Ba2Sn in Pnma by PBEsol => lattice constant a 8.523 Å, lattice parameter b 5.548 Å, lattice parameter c 10.55 Å
Nb₂CN(112̄0) surface in P3m1, 9.8 Å thin film by PBEsol => mean distance to the closest neighbouring atom 2.008 Å, extent of the slab's atomic coordinates along the surface normal 8.224 Å, shortest interatomic distance d_min 1.965 Å
LaCu2In in Fm-3m, (110) surface, 4.8 Å film by PBEsol => mean distance to the closest neighbouring atom 2.689 Å, extent of the slab's atomic coordinates along the surface normal 2.964 Å, shortest interatomic distance d_min 2.603 Å
LiAg₂(0001) surface in P3̄m1, 20.5 Å thin film by rSCAN => computed bandgap energy 0.0 eV
ordered Sn₀.₂₅Ge₀.₂₅Si₀.₅O₂ in Pm by mBJ => mh* (harmonic average over directions) 1.721 m_e
Li₃PS₄ in Fmm2, with -0.75% equibiaxial strain parallel to (110) in the ordered crystal's frame by HSE06 => computed largest gap near EF 3.944 eV, computed electronic gap between occupied and empty levels 3.944 eV
HfZrN2 in P-6m2, Ti substituting for Zr, 1 in 9 by vdW-DF-C09 => density of electronic states g(E) within roughly 0.4 eV on either side of the Fermi level 0.262 states/eV per atom
ordered Si₀.₅Sn₀.₅(101̄0) surface in P6₃mc, hydrogen-terminated film, 11.0 Å thick by r2SCAN => nucleus-to-nucleus film thickness excluding hydrogen atoms 8.484 Å, minimum pair distance r_min (H atoms omitted) 2.588 Å
SnSSe in Cm, sheet, 2 layers by r²SCAN+D3(BJ) (remark: doubtful) => ionization energy 6.4 eV
Ru₂PtNi₂Al₅(110) surface in P4/mmm, 4.3 Å thin film by r2SCAN => mean distance to the closest neighbouring atom 2.477 Å, extent of the slab's atomic coordinates along the surface normal 2.312 Å, shortest interatomic distance d_min 2.436 Å
Pb₃Sn₂SeTe₄ in I4mm by PBEsol => formation energy -0.4 eV atom⁻¹
defect chalcopyrite HgGa2Se4 in I-4, neutral Se-on-Ga antisite (site 2 of 2), 35-atom cell by LDA (remark: doubtful) => computed largest gap near EF 0.303 eV; vs measured: undoped HgGa2Se4 (I-4): band gap 1.95 eV
TiO₂-II(100) surface, 4.5 Å thin film by LDA => ionization energy 8.2 eV; vs measured: TiO2 (anatase, I41/amd): ionisation energy 7.3 eV (valence band maximum relative to vacuum)
BaSi(100) surface in Cmcm, 4.9 Å thin film by PBEsol => E_vac − EF 2.3 eV
Ta₂O₅(010) surface in Pmmn, 6.6 Å thin film by r2SCAN => computed minimum direct band gap 3.454 eV; vs measured: bulk Ta2O5 (Amm2): band gap 4.0 eV (powder, diffuse reflectance)
Co₄Pd₃ in C2/m by PBEsol => shortest interatomic distance d_min 2.353 Å
corundum-type In₂O₃(0001) surface, 7.2 Å thin film by PBEsol+D3(BJ) => computed minimum direct band gap 1.734 eV; vs measured: bulk In2O3 (bixbyite, Ia-3): band gap 2.9 eV (direct)
CoNiB₂(100) surface in Pmn2₁, 8.9 Å thin film by r²SCAN+rVV10 (remark: doubtful: it includes the strain energy of another functional's geometry) => surface energy γ 3.3 J m-2
MgCaO2 in R-3m, Li substituting for Ca, 1 in 7 by PBEsol => computed largest gap near EF 4.569 eV, computed electronic gap between occupied and empty levels 0.000 eV
L11 NiCu by SevenNet-0 (machine-learned potential) => cell volume per atom 11 Å3/atom
K2Hg2BiSb in P-6m2, neutral Hg-on-Bi antisite, 24-atom cell by HSE06+D3(BJ) (remark: doubtful) => total spin magnetic moment of the cell 0.500 μB, highest spin magnetic moment among all atomic sites 0.045 μB
ZnSnPAs in Cc by PET-OMAD-S (machine-learned potential) => formation energy -0.2 eV atom⁻¹
rock-salt TaC in Fm-3m, neutral Ta vacancy, 32-atom cell, C-rich by PBE => formation energy E_f 2.7 eV
Zr8CN7 in P-1, S substituting for N (site 2 of 4), 1 in 14 by PBEsol (remark: doubtful: it includes the strain energy of another functional's geometry) => substitution energy E_sub 2.1 eV
ordered Cd₀.₅Zn₀.₅Se in P3m1 by PET-MAD-S 1.6 (machine-learned potential) => cell volume per atom 26 Å3/atom
L10 NiFe(110) surface, 7.0 Å thin film by LDA => E_vac − EF 4.7 eV
Si5C3Ge2 in Cm by r2SCAN => density of electronic states g(E) within roughly 0.4 eV on either side of the Fermi level 0.143 states/eV per atom
BaReO3 in P63/mmc by PBE => computed bandgap energy 0.0 eV
ordered Hf₀.₇₅Ti₀.₂₅ in Imm2 by PET-MAD-S 1.6 (machine-learned potential) => cell volume per atom 21 Å3/atom
Al₃PAs₂ in P3m1 by r2SCAN => lowest Γ-point phonon frequency excluding acoustic modes (imaginary reported as negative) 73.01 cm^-1
ScGaAlInO6 in R3, Cd substituting for Al, 1 in 4 by vdW-DF-C09 (remark: doubtful: a missing or small moment may come from starting with too little spin, or none) => computed largest gap near EF 2.899 eV
Ca₂Mn₃O₈ in C2/m by PBEsol => lattice constant a 10.96 Å, lattice parameter b 5.810 Å, lattice parameter c 4.921 Å; vs measured: a = 11.023, b = 5.846, c = 4.943 Å (300 K, neutron powder diffraction, on the paper's own axes)